First-principles data

Within DFT-r2SCAN, Pt5CuZn4 (space group P4/mmm) is found to have an average volume per atom of 14.0 Å³ per atom.

Within DFT-r2SCAN, intermetallic Mn3Ni12Ag (space group No. 123) is found to have an average volume per atom of 11.4 Å³ per atom.

Within DFT-r2SCAN, Ag7Nb(SO4)6 (space group No. 148) is found to have an average volume per atom of 13.7 Å³ per atom.

Within DFT-r2SCAN, Cu2(HF)2(HF2)F2 (space group C2/c) is found to have an average volume per atom of 11.7 Å³ per atom.

CsPuSeS (space group No. 160) was studied in r²SCAN+rVV10, where its average volume per atom equals 32.0 Å³ per atom.

In experiments on TlTi5Se8 (C2/m), the volume is 21.22 Å³/atom (diffraction). Within DFT-r2SCAN, TlTi5Se8 (space group C2/m) is found to have an average volume per atom of 21.8 Å³ per atom.

CoV(PO4)2 (space group No. 11) was studied in r²SCAN+U, where its average volume per atom equals 11.4 Å³ per atom.

Within DFT-r2SCAN, SrAgSn (space group Imm2) is found to have an average volume per atom of 27.2 Å³ per atom.

Ho(IO3)3 (space group No. 14) was studied in DFT-r2SCAN, where its average volume per atom equals 15.1 Å³ per atom.

Cs2(PF6)I (space group No. 166) was studied in DFT-r2SCAN, where its average volume per atom equals 25.4 Å³ per atom.

In the lab, Ba2CuTeO6 (I4/m) shows a volume of 13.50 Å³/atom (diffraction). Within DFT-r2SCAN, Ba2CuTeO6 (space group No. 12) is found to have an average volume per atom of 14.2 Å³ per atom.

Within DFT-r2SCAN, the strontium palladium zinc nitride Sr2PdZnN (space group No. 11) is found to have an average volume per atom of 22.5 Å³ per atom.

Ca2Rh4GeP3 (space group No. 115) was studied in DFT-r2SCAN, where its average volume per atom equals 16.3 Å³ per atom.

Within r²SCAN+U, the rubidium barium chromium oxide RbBaCrO4 (space group No. 62) is found to have an average volume per atom of 17.3 Å³ per atom.

Within r²SCAN+rVV10, the barium gold antimonide Ba4AuSb2 (space group No. 166) is found to have an average volume per atom of 39.6 Å³ per atom.

Within DFT-r2SCAN, NaLuMo2O8 (space group I-4) is found to have an average volume per atom of 12.2 Å³ per atom.